At the DFT-r2SCAN level, Gd2CoGa8 (P4/mmm) shows a formation energy of -0.5 eV/atom.

According to r2SCAN+rVV10, LiBi2CuS4 (Cmcm) has a formation energy of -0.5 eV/atom.

According to DFT-r2SCAN, Co2MgMn3Ni2 (No. 224) has a formation energy of -0.1 eV/atom.

At the DFT-r2SCAN level, AgRb5Se3 (No. 194) shows a crystal density of 3.26 g cm⁻³, a decomposition energy (negative if stable) of 39 meV/atom and an energy of cohesion of 2.66 eV/atom.

According to r2SCAN+rVV10, AlEuInS4 (No. 40) has a formation energy of -1.5 eV/atom.

According to DFT-r2SCAN, Ni2SnTm (No. 194) (remark: 4f levels left out) has a theoretical energy gap of 0.0 eV.

According to DFT-PBEsol, Be8K5O12Rb3 (No. 6) (compare: mixture) has a GGA-PBEsol atomic volume of 14.80 A^3/atom and a PBEsol formation enthalpy ΔHf at 0 K of -2.139 eV/atom.

At the r2SCAN+U level, AgF6MoNa (No. 163) shows a crystal density of 4.26 g cm⁻³ and a decomposition energy (negative if stable) of 36 meV/atom.

At the DFT-PBE level, YFe3Ir2 (P6/mmm) shows a crystal density of 11.18 g cm⁻³, a decomposition energy (negative if stable) of 178 meV/atom, an energy of cohesion of 5.82 eV/atom and a density of states at the Fermi energy of 1.06 per eV per atom.

According to r2SCAN+rVV10, CdPbSe2 (No. 166) has a mean atomic volume of 26 A^3/atom.

According to r2SCAN+rVV10, ordered Cs0.2Li0.8Cl (No. 115) has a net magnetization of 0.0 μB per atom.

At the DFT-r2SCAN level, murdochite-type Mg6MnO8 shows a crystal density of 3.73 g cm⁻³, a decomposition energy (negative if stable) of -13 meV/atom and an energy of cohesion of 5.24 eV/atom.

At the r2SCAN+rVV10 level, Fe5Li2S8 (No. 81) shows a mean atomic volume of 20 A^3/atom.

At the DFT-r2SCAN level, Cu2Ga2La (No. 139) shows a mean atomic volume of 18 A^3/atom.

According to DFT-PBE, Cu5S4Y (No. 15) (spin-unpolarized) has a mean atomic volume of 17 A^3/atom.

According to r2SCAN+rVV10, Bi2GaO6Sc (No. 146) has a mean atomic volume of 13 A^3/atom.

According to DFT-r2SCAN, BeIr3Ni2 (No. 123) has a crystal density of 16.34 g cm⁻³, an energy of cohesion of 5.85 eV/atom and a density of states at the Fermi energy of 0.76 per eV per atom.

According to DFT-PBE, Lu2O3 (Pnma) (no spin) has a mean atomic volume of 13 A^3/atom. In experiments on Lu2O3 (I213), the volume is 13.94 Å³/atom (diffraction).

According to r2SCAN+rVV10, Rb3VSe4 (Pnma) has a mean atomic volume of 33 A^3/atom.

According to RPBE, HfHgO3 (No. 167) (compare: mixture) has a volume V from the Hammer–Hansen–Nørskov functional (RPBE) of 13.78 A^3/atom and a RPBE formation energy of -1.902 eV/atom.

At the DFT-r2SCAN level, As2CdMg2 (No. 156) shows a formation energy of -0.6 eV/atom.

According to DFT-r2SCAN, Ga3Rh6Si (No. 31) has a formation energy of -0.7 eV/atom.

At the r2SCAN+U level, Ac8Co7O24Te (No. 148) shows a largest site-resolved magnetic moment of 2.33 μ_B, a spontaneous magnetization of 0.39 T, a Fermi-level spin polarization magnitude of 100 % and an energy of the lowest non-ferromagnetic order relative to the ferromagnetic state of 49 meV per magnetic atom.

According to DFT-r2SCAN, MnPSc (No. 129) has a mean atomic volume of 15 A^3/atom.

According to DFT-r2SCAN, GeHfLi4N4 (No. 11) has a decomposition energy (negative if stable) of 56 meV/atom.

At the r2SCAN+rVV10 level, SrN (C2/m) shows a formation energy of -0.7 eV/atom.

According to DFT-r2SCAN, CoNiGe (P63/mmc) has a formation energy of -0.1 eV/atom.

According to r2SCANh, AlIrZnZr (No. 216) has a net magnetization of 0.0 μB per atom.

According to DFT-r2SCAN, Rh6BeAs4 (P-6m2) has a net magnetization of 0.0 μB per atom.

At the r2SCAN+D4 level, PH2Cl2 (P1) (no spin) shows a mean atomic volume of 19 A^3/atom.

According to DFT-r2SCAN, kesterite CZGeS (No. 82) has a net magnetization of 0.0 μB per atom.

According to r2SCAN+rVV10, ZrBr2 (Pmn21) has a net magnetization of 0.0 μB per atom.